First-principles data

NiSi (space group P4/nmm, no. 129) by DFT-LDA (remark: without LO-TO splitting) -> highest zone-center phonon 425 cm⁻¹; vs lab value: NiSi (Pnma): highest zone-centre phonon = 398 cm⁻¹ (film, Raman scattering at room temperature)
Zn2Ga2O5 (space group R3m, no. 160), ε_biax = +3% in the (10-10) plane by MACE-MPA-0 (machine-learned potential) -> volume 11.7 Å³ per atom
Y4N2BrCl5 (space group Cm, no. 8) by DFT (r2SCAN) -> calculated band gap 2.40 eV
BaPd2P4 (space group I4/mmm, no. 139), same cell size and shape as BaNi2P4 by LAK -> density of states within about 0.2 eV of the Fermi level 0.249 states/eV per atom
Sc3NiAu2 (space group P4/mmm, no. 123) by AM05 -> density of states within about 0.2 eV of the Fermi level 0.767 states/eV per atom
CuAl2-type In2Cu, +4.5% shear deformation between [001] and [100] by DFT (PBEsol) (remark: without LO-TO splitting) -> highest zone-center phonon 174 cm⁻¹
InBiO4 (space group P2/c, no. 13), ε_biax = +1.5% in the (001) plane by hybrid DFT (HSE06) -> volume 13.2 Å³ per atom
In3Bi2 (space group P-3m1, no. 164) by DFT (r2SCAN) -> formation energy 0.01 eV per atom